First-principles data

We ran DFT (PBE) on Hf3Zr3C4 (space group P3m1) and found that its calculated band gap is 0.0 eV.
We ran PBE+U on F7 Rb1 V2 (space group Cmmm) and found that its lattice constant a is 6.379 Å, its lattice constant b is 10.66 Å and its lattice constant c is 4.057 Å.
When Ge1 O6 Si1 W1 (space group P2) is calculated with DFT (LDA) (remark: doubtful: it includes the strain energy of another functional's geometry), the formation energy is -2.2 eV per atom.
We ran DFT (PBE) on Hf1 O8 Sn3 (space group Cmmm) (-1.5% biaxial strain in the (001) plane, other dimensions held) and found that its energy relative to the unstrained cell is 7.575 meV/atom and its mean in-plane stress, positive in tension is -6.190 GPa.
We ran DFT (PBE) on Sn1 Zr3 (space group Fm-3m) and found that its density of states within about 0.2 eV of the Fermi level is 1.455 states/eV per atom and its mean Fermi velocity is 2.306 10⁵ m/s.
We ran DFT (PBE) on aluminum diboride (space group P6/mmm) and found that its density of states within about 0.2 eV of the Fermi level is 0.124 states/eV per atom.
When C15 Laves phase BaPd2 (space group Fd-3m) is calculated with DFT (PBE), the longitudinal speed of sound in a polycrystal is 3.516 km/s, the transverse speed of sound in a polycrystal is 1.735 km/s and the elastic Debye temperature is 205.3 K.
We ran SevenNet-l3i5 (machine-learned potential) on copper gallium oxide (space group P3m1) and found that its shear modulus (Hill average) is 21.73 GPa, its Young's modulus (Hill average) is 61.30 GPa, its elastic constant C11 is 140.0 GPa, its elastic constant C12 is 90.98 GPa, its elastic constant C13 is 98.16 GPa and its elastic constant C33 is 185.4 GPa.
When B4 Nb1 Sc1 (space group Pmmm) is calculated with MACE-MPA-0 (machine-learned potential) (remark: without LO-TO splitting), the highest zone-center phonon is 786 cm⁻¹.
When Al6 S7 (space group P21/m) is calculated with DFT (PBEsol) (remark: doubtful: the gap is so narrow that the bands may be crossed or inverted), the calculated band gap is 0.0 eV.
When Au1 Mn3 Zn2 (space group Cmmm) (+1.6% uniaxial strain along [001], other dimensions held) is calculated with DFT (PBEsol), the density of states within about 0.2 eV of the Fermi level is 0.857 states/eV per atom, the spin polarisation near the Fermi level is -58.16 %, the largest spin moment on one atom is 3.193 μB, the energy relative to the unstrained cell is 1.856 meV/atom and the uniaxial stress, positive in tension is 2.843 GPa.
When boron subphosphide (space group R-3m) is calculated with HSE06@PBE, the calculated band gap is 3.2 eV. Measurements on it find a band gap of 3.35 eV.
When thulium phosphide (space group Fm-3m) is calculated with PET-OMat-S (machine-learned potential) (remark: without LO-TO splitting), the highest zone-center phonon is 214 cm⁻¹.
When pyrite-type ruthenium dioxide is calculated with DFT (PBE) (remark: doubtful: it includes the strain energy of another functional's geometry), the energy relative to the rutile structure is 75.80 meV/atom.
When GaBN2 (space group P-6m2) is calculated with DFT (LDA), the electron effective mass is 0.68 electron masses.
We ran DFT (r2SCAN) on Mg4 O8 Sn1 Zr1 (space group F-43m) (remark: doubtful) and found that its hole mass (harmonic mean over directions) is 1.163 m_e.
We ran DFT (PBE) on Cd1 Hg1 Se2 (space group P3m1) (+1.2% uniaxial strain along [1-100]) and found that its calculated band gap is 0.0 eV.
When zinc pyroarsenate (space group C2/m) (at 3 GPa) is calculated with GLLB-SC, the electron effective mass is 0.32 electron masses.
When titanium dioxide (space group P3121) (-0.5% uniaxial strain along [0001]) is calculated with DFT (PBE), the mean transverse strain is 0.219 %.
We ran DFT (PBEsol) on B1 Ge1 In1 (space group P63/mmc) and found that its formation energy is 0.4 eV per atom.
When Fe1 Mn3 Si4 (space group R3) (+2% uniaxial strain along [0001]) is calculated with DFT (PBE), the magnetic moment is 0.4 μB per atom.
We ran DFT (PBE) on Ga1 Li1 Mg6 O8 (space group P4/mmm) (-1% uniaxial strain along [110]) and found that its volume is 9 Å³ per atom.
We ran MACE-MPA-0 (machine-learned potential) on Hf1 N3 Ti1 Zr1 (space group P-3m1) (P-3m1 order with 0% unlike pairs) and found that its volume is 11 Å³ per atom.
When W3MoO8 (space group P-6m2) is calculated with r²SCAN+rVV10, the density is 9.491 g/cm³, the mean distance to the nearest neighbour is 2.031 Å, the lattice constant a is 2.809 Å, the lattice constant c is 19.86 Å and the mean distance from the O site to its 3 nearest neighbours is 2.031 Å.